AM05 run on CdCl2 in R-3m (remark: it relaxed far from the starting structure) finished: calculated band gap = 4.0 eV [lab value: band gap = 6.4 eV (single crystal, near-normal-incidence reflectance)]
PBE0 run on spinel Fe2GeO4 finished: calculated band gap = 2.9 eV [lab value: optical gap = 2.3 eV (spinel, single crystal, approximate, optical absorption edge)]
G0W0@r²SCAN, plus r²SCAN's shift by spin-orbit coupling run on TlHgCl3 in Pnma, on the r2SCAN+rVV10 structure finished: calculated band gap = 4.3 eV [lab value: band gap = 2.74 eV (single crystal, 292 K, optical absorption edge)]
HSEsol run on Er2CdS4 spinel (remark: 4f levels left out) finished: calculated band gap = 2.0 eV [lab value: band gap = 1.8 eV (spinel)]
RPBE run on tetragonal FeTe finished: calculated band gap = 0.0 eV
TASK run on InAlP2 in I-42d, r2SCAN-optimized structure finished: calculated band gap = 2.6 eV [lab value: In0.5Al0.5P (zincblende random alloy, F-43m): smallest direct gap = 2.6 eV (film, low-temperature optical absorption)]
QSGW with the vertex run on Li3N in P6/mmm, on the r2SCAN structure finished: calculated band gap = 2.9 eV [lab value: band gap = 2.2 eV (300 K)]
DD-RSH-CAM run on marcasite-type RuSb2, r2SCAN-optimized structure (remark: without spin–orbit coupling, which may invert its bands) finished: calculated band gap = 0.3 eV [lab value: band gap = 0.33 eV (electrical transport)]
DFT (LDA) run on K2B4O7 in P-1 finished: calculated band gap = 5.0 eV
LC-ωPBE run on IrS2 in Pnma, r2SCAN-optimized structure finished: calculated band gap = 5.6 eV [lab value: optical gap = 0.9 eV (298 K)]
evGW0 run on SbSeI in Pnma, using the r2SCAN-rVV10 relaxed structure finished: calculated band gap = 2.3 eV [lab value: band gap = 1.7 eV (single crystal, indirect)]
G0W0@r²SCAN run on RbSn2Br5 in I4/mcm, using the r2SCAN-rVV10 relaxed structure finished: calculated band gap = 4.0 eV [lab value: optical gap = 3.2 eV (powder, optical spectroscopy)]